Computed values

[DFT-r2SCAN] Ba2SrTi3O9 (Cmmm), -3.6% uniaxial strain along [010]: computed band-gap energy = 2.03 eV
[DFT-PBE] BaLi2Se2 (I4/mmm): direction-averaged hole mass mh (harmonic mean) = 0.562 m₀
[PBE+U] SrMnPbO4 (P212121): atomic volume = 16.3 Å³/atom
[DFT-r2SCAN] Zn4GeSiO8 (P3m1): atomic volume = 11.0 Å³/atom
[MACE-MPA-0 (machine-learned potential)] PtAgCu4 (Pm), biaxial ε∥ = +0.5%, (001) plane: E_strained − E_unstrained = 0.526 meV per atom, average in-plane normal stress (+ tensile, − compressive) = 1.214 GPa
[PET-OMat-S (machine-learned potential)] ScAl2N3 (P3m1) (remark: without LO-TO splitting): highest phonon wavenumber at q = 0 (without LO–TO splitting) = 755 cm-1
[PBE+D3] ordered CdSe0.5Te0.5 (P3m1): atomic volume = 31.6 Å³/atom
[DFT-r2SCAN] yttrium orthotantalate (P-4m2) (remark: doubtful): direction-averaged hole mass mh (harmonic mean) = 1.389 m₀
[DFT-PBE] PtNiGe2 (Pmc21), biaxially strained by -2.4% in the (001) plane, cell otherwise fixed: mean density of states in a window of roughly ±0.2 eV centred on EF = 0.269 states/eV per atom, E_strained − E_unstrained = 17.98 meV per atom, average in-plane normal stress (+ tensile, − compressive) = -8.155 GPa
[GFN1-xTB (tight binding)] SnGe (P63/mmc) (remark: doubtful: it relaxed to a cell whose proportions differ from the given one's by over 8%): lowest optical phonon frequency at Γ (imaginary shown as negative) = 103.0 cm-1
[DFT-PBEsol] ordered Ge0.875Sn0.125 (P3m1): calculated density = 5.354 g/cm3, ⟨dNN⟩ = 2.487 Å, unit-cell parameter a = 4.086 Å, length of lattice vector c = 13.46 Å, ⟨d⟩ from the Sn site to its 4 NNs = 2.584 Å
[MACE-MPA-0 (machine-learned potential)] CdBe3SeTe3 (Pmm2): atomic volume = 24.5 Å³/atom
[DFT (LDA)] K2HgZnAs2 (P-6m2): heat of formation = -0.41 eV per atom
[PBEsol+D3] Cd5ZnO6 (P-3m1), biaxial ε∥ = +4.5%, (0001) plane: atomic volume = 12.8 Å³/atom
[DFT-PBE] NaCa2V3O10 (P4/mmm), cell parameters taken from NaCa2Nb3O10 (remark: doubtful: the gap is so narrow that the bands may be crossed or inverted): computed lowest direct band-gap energy E_dir = 0.696 eV
[MACE-MPA-0 (machine-learned potential)] CdMnTe2 (P-3m1), -3% axial strain in the [0001] direction: E_strained − E_unstrained = 3.203 meV per atom, tension-positive uniaxial stress = -1.252 GPa
[GW (G0W0 from PBE)] gallium mononitride (P63/mmc), at a pressure of 10 GPa: computed band-gap energy = 2.98 eV; vs experiment: GaN (wurtzite, P63mc) at ambient pressure: band gap = 3.4 eV (optical)
[DFT-PBEsol] Si11C (Cm), shear strain of +1.5% between the [010] and [001] directions: mean density of states in a window of roughly ±0.4 eV centred on EF = 0.092 states/eV per atom, E_strained − E_unstrained = 0.753 meV per atom, shear stress = 0.872 GPa
[DFT-PBE] Sr2TiSnO6 (P4/mmm): computed band-gap energy = 2.97 eV
[DFT-PBEsol] Sc2SeTe2, 2D sheet: computed band-gap energy = 0.66 eV
[MACE-MPA-0 (machine-learned potential)] Ta4C3N (Fmm2), shear strain of +2.25% between the [100] and [010] directions: E_strained − E_unstrained = 0.728 meV per atom, shear stress = 0.914 GPa
[DFT-PBE] In4SbBi3 (Pmma): atomic volume = 30.7 Å³/atom
[HSE06@PBE] ordered Mg0.5Zn0.5O (R-3m): computed band-gap energy = 4.75 eV; vs experiment: Mg0.5Zn0.5O (alloy, P63mc): band gap = 4.5 eV (film)
[PET-OMAD-S+D3(BJ) (machine-learned potential)] GaAlSb2 (R3m), -3% biaxial strain in the (0001) plane: atomic volume = 26.7 Å³/atom
[DFT-r2SCAN] NbS2Cl2, sheet, on the lattice of NbS2Br2: ⟨dNN⟩ = 2.349 Å, z_max − z_min of the atomic positions = 4.018 Å, ⟨d⟩ from the Cl site to its 2 NNs = 2.653 Å
[HSE06@PBE] ordered GeS0.5Se0.5, 2D sheet, both in-plane lattice constants changed by +4.8%: valence band maximum below the vacuum level = 5.54 eV
[PET-OMAD-S (machine-learned potential)] Ta3Mg (Pm-3n) (remark: doubtful: the cell is unstable against strain in DFT): shear modulus (VRH average) = 38.88 GPa, aggregate Young's modulus Y (VRH) = 107.4 GPa, C11 = 274.9 GPa, C12 = 88.11 GPa, C44 = 19.60 GPa
[SevenNet-l3i5 (machine-learned potential)] YTiO3 (P63/mmc): atomic volume = 13.0 Å³/atom; vs experiment: YTiO3 (Pnma): volume = 11.47 Å³/atom (127 K, diffraction)
[DFT-PBE] ordered ZnCl1.5Br0.5 (P-6m2): heat of formation = -0.87 eV per atom
[SevenNet-0 (machine-learned potential)] ZnTiO3 (R-3c): lowest optical phonon frequency at Γ (imaginary shown as negative) = -154.3 cm-1
[DFT-PBEsol] Na4Mn4PAs3 (Pmm2), no spin: atomic volume = 16.8 Å³/atom
[DFT-PBE] Al4P2AsN (Pmm2), at a pressure of 1.5 GPa: unit-cell parameter a = 3.700 Å, cell parameter along the b axis = 7.546 Å, length of lattice vector c = 5.155 Å, calculated density = 2.986 g/cm3, ⟨dNN⟩ = 2.157 Å, ⟨d⟩ from the N site to its 4 NNs = 2.006 Å